Simulation summary

Compound & Symmetry & System & Method & Remark & Result & expt. \\
\hline
tetragonal Cs2SeCl4Br2 & #139 & - & WC & doubtful & hole mass (harmonic mean over directions) 1.182 m_e & - \\
rhombohedral BiInRb2I6 & #146 & at 4 GPa & HSE06 hybrid DFT & - & lowest optical phonon at the zone centre (negative if imaginary) 17.29 cm⁻¹ & - \\
orthorhombic CdAg2GeS2Se2 & #42 & on the lattice of Ag2CdSnS2Se2 & r2SCAN meta-GGA & - & mean distance to the nearest neighbour 2.433 Å; mean distance from the Ge site to its 4 nearest neighbours 2.340 Å & - \\
hexagonal SnZrYC & #186 & - & MACE-MPA-0 (machine-learned potential) & without LO-TO splitting & top optical phonon 385 cm-1 & - \\
orthorhombic CdMg5O6 & #38 & - & PBEsol+D3(BJ) & - & theoretical band gap 1.4 eV & - \\
orthorhombic AlB3P2Sb2 & #35 & - & LAK & - & energy of formation 0.2 eV/atom & - \\
trigonal BeBaPH & #156 & - & r2SCAN+D3(BJ)-ATM & - & static permittivity 14 & - \\
monoclinic BiLaO2Se & #11 & - & MS-B86bl & - & theoretical band gap 2.5 eV & - \\
trigonal Al2InN3 & #164 & - & r2SCAN meta-GGA & - & volume 10 Å³/atom & - \\
ZrAgCd2 & P4/mmm & - & LAK & - & density of states within about 0.2 eV of the Fermi level 0.988 states/eV per atom; mean Fermi velocity 3.671 10⁵ m/s & - \\
tetragonal CuNi2W & #123 & - & MACE-MPA-0 (machine-learned potential) & without LO-TO splitting & top optical phonon 234 cm-1 & - \\
orthorhombic Ti2N & #63 & - & GFN1-xTB (tight binding) & doubtful: it relaxed to a cell whose proportions differ from the given one's by over 8% & volume 12 Å³/atom & Ti2N (I41/amd): volume = 12.58 Å³/atom (diffraction) \\
tetragonal Al2InP2As & #119 & -1.5% biaxial strain in the (110) plane & r2SCAN meta-GGA & - & volume 23 Å³/atom & - \\
tetragonal AgPtW & #129 & -1.2% biaxial strain in the (001) plane & EAM (force field) & without LO-TO splitting & top optical phonon 174 cm-1 & - \\
monoclinic VSr3O4 & #13 & - & WC & - & net moment 0.0 μB/atom & - \\
tetragonal Li2GeMoN4 & #82 & - & MACE-MPA-0 (machine-learned potential) & - & elastic constant C44 62.86 GPa; Poisson's ratio (Hill average) 0.268; longitudinal speed of sound in a polycrystal 5.718 km/s; transverse speed of sound in a polycrystal 3.219 km/s; elastic Debye temperature 460.5 K & - \\